- CoCu (P-6m2), (11-20) surface, 6.1 Å film: PBE (remark: doubtful) electron spin polarization in an energy window around E$_F$ -71.40 %
- inverse Heusler CoMn$_2$Si, neutral missing Mn atom (v$_\text{Mn}$) (next to 4 Mn and 4 Si), 32-site supercell: LAK (remark: doubtful: the average over energy may be far from the value at the Fermi level itself, and can even change the other way) electron spin polarization in an energy window around E$_F$ -30.63 %
- PtCrTe$_2$ (11-20) (#164), 8.4 Å thick film: PBE (remark: doubtful) electron spin polarization in an energy window around E$_F$ 14.62 %
- iron, thin film exposing the (001) face, thickness ≈ 8 Å, Co substituted for the outermost Fe: PBEsol electron spin polarization in an energy window around E$_F$ -57.63 %, largest atomic spin magnetic moment 2.406 Bohr magnetons
- L12-ordered PtFe$_3$ (111), 4.2 Å thick film: PBE (remark: doubtful) electron spin polarization in an energy window around E$_F$ -59.58 %
- chromium(III) selenide (#148): LDA electron spin polarization in an energy window around E$_F$ 9.21 %, largest atomic spin magnetic moment 2.964 Bohr magnetons; vs experiment: ordered moment = 2.6 μB (for Cr, 6.5 K, quoted from the magnetic structure study of Adachi et al.)
- NiCo$_2$Nb (#123): PBEsol (remark: doubtful: the average over energy may be far from the value at the Fermi level itself, and can even change the other way) electron spin polarization in an energy window around E$_F$ -34.66 %
- MnMgGe (001) (#129), 12.9 Å thick film: PBEsol (remark: doubtful) electron spin polarization in an energy window around E$_F$ -34.93 %
- L10 iron platinum (110) (#123), 5.7 Å thick film: PBE (remark: doubtful) electron spin polarization in an energy window around E$_F$ -52.94 %
- VFe (Pm-3m), (110) surface, 4.0 Å film: PBEsol (remark: doubtful) electron spin polarization in an energy window around E$_F$ -4.98 %
- RuNiCu3 (I4mm), (110) surface, 3.6 Å film: PBEsol electron spin polarization in an energy window around E$_F$ -8.78 %
- CoMoSi (#216): PBEsol (remark: doubtful) electron spin polarization in an energy window around E$_F$ 48.69 %